With DFT (r2SCAN), we obtain for a F_N center (next to 6 V) in ZrTi2V2N5 (R-3m) (substituted fraction x = 1/20) (remark: doubtful: the cells may be in different spin or electronic states, so their differences needn't come from the stated change) a density of states within about 0.4 eV of the Fermi level of 0.455 states/eV per atom. With DFT (PBEsol), we obtain for Mo substituting for Bi (site 1 of 2) in La8SnBi4Te3 (R-3m) (1 in 8) a density of states within about 0.4 eV of the Fermi level of 0.506 states/eV per atom. Calculations on pyrite-type SnN2 with hybrid DFT (HSE06) yield a calculated band gap of 2.4 eV. With mBEEF, we obtain for a neutral Hf vacancy (site 2 of 4) in VHf4TaC6 (P1) (36-atom cell, from the pure elements) (remark: doubtful: it includes the strain energy of another functional's geometry) a defect formation energy of 7.4 eV. Calculations on a Ge_C center (next to 4 Si) in HfWSi2C4 (P3m1) (substituted fraction x = 1/16) with hybrid DFT (HSE06) yield a density of states within about 0.4 eV of the Fermi level of 0.267 states/eV per atom. Calculations on a (001)-oriented NiNbO4 surface (C2/m) (film 12.2 angstroms in thickness) with DFT (r2SCAN) yield a surface energy of 0.5 J/m². With DFT (r2SCAN), we obtain for a (100)-oriented InGa4P5 surface (I-4m2) (film 5.9 angstroms in thickness) an electron affinity of 4.9 eV. Calculations on a neutral Ni-on-La antisite in La2PdNi3Ga4 (P-4m2) (30-atom cell, from the pure elements) with DFT (PBEsol) yield a defect formation energy of 3.7 eV. Calculations on a (001)-oriented SrPdSi surface (P213) (film 6.5 angstroms in thickness) with vdW-DF yield a density of states within about 0.2 eV of the Fermi level of 0.509 states/eV per atom. Calculations on V3Cu2 (I4/mmm) with DFT (r2SCAN) yield a calculated band gap of 0.0 eV. With DFT (r2SCAN), we obtain for a (11-20)-oriented BaPdZnAl surface (R3m) (film 4.4 angstroms in thickness) a mean distance to the nearest neighbour of 2.686 Å, a distance between the film's outermost nuclei of 2.638 Å and a shortest distance between two atoms of 2.431 Å. Calculations on a (010)-oriented Ag2SiSe3 surface (P21/c) (film 3.4 angstroms in thickness) with N12 yield an ionization potential of 5.3 eV. With DSH, we obtain for KTaN2 (I-42d) a calculated widest gap near the Fermi level of 4.267 eV and a calculated gap between filled and empty levels of 4.267 eV. Experiment gives KTaN2 (Pbca) a band gap of 2.5 eV (powder, diffuse reflectance). Calculations on a (001)-oriented Hf2NiC surface (Cmcm) (film 8.4 angstroms in thickness) with DFT (r2SCAN) yield a density of states within about 0.2 eV of the Fermi level of 0.652 states/eV per atom. Calculations on a Ta_Nb center (next to 3 Hf, 3 Mo and 6 Nb) in Hf3Nb2Mo3C4 (P3m1) (25% Ta doping) with r2SCAN+SOC yield a density of states within about 0.4 eV of the Fermi level of 0.670 states/eV per atom. With DFT (LDA), we obtain for an As_Se center in K2SnSeTe (P-1) (substituted fraction x = 1/6) (remark: doubtful) a net spin moment of the cell of 0.002 μB and a largest spin moment on one atom of 0.001 μB. Calculations on a (10-10)-oriented Zr6SiSb2 surface (P-62m) (film 13.0 angstroms in thickness) with r2SCAN+SOC yield a work function of 3.7 eV. Calculations on a neutral Al-on-Ag antisite in Mg3Ag2Al7 (R-3m) (48-atom cell, from the pure elements) with hybrid DFT (HSE06) (remark: doubtful: it includes the strain energy of another functional's geometry) yield a defect formation energy of 0.7 eV. Calculations on Cd2MnNbO6 (C2) with DFT (PBEsol) (remark: not the ground state) yield a transverse speed of sound in a polycrystal of 3.177 km/s and an elastic Debye temperature of 468.2 K. Calculations on Si substituting for Al in Zr6RhAl2 (P-62m) (1 in 6) with DFT (PBEsol) yield a substitution energy of -1.0 eV. Calculations on Ta2V4RhNi (Pm) with PET-OMat-S (machine-learned potential) yield a transverse speed of sound in a polycrystal of 2.880 km/s and an elastic Debye temperature of 393.7 K. With r2SCAN+rVV10, we obtain for a Mn_Ni⁰ center in Mn5FeNi4 (P4/m) (pure-element reservoirs, 30-atom supercell) (remark: doubtful: it includes the strain energy of another functional's geometry) a defect formation energy of 1.0 eV. Calculations on a 2D slab of SnPt3S8 with TASK yield a calculated widest gap near the Fermi level of 2.010 eV and a calculated gap between filled and empty levels of 2.010 eV. With DFT (LDA), we obtain for a S_Se⁰ center (site 2 of 2) in Cd7S4Se2Te (R3m) (pure-element reservoirs, 42-atom supercell) (remark: doubtful: it includes the strain energy of another functional's geometry) a defect formation energy of -0.2 eV.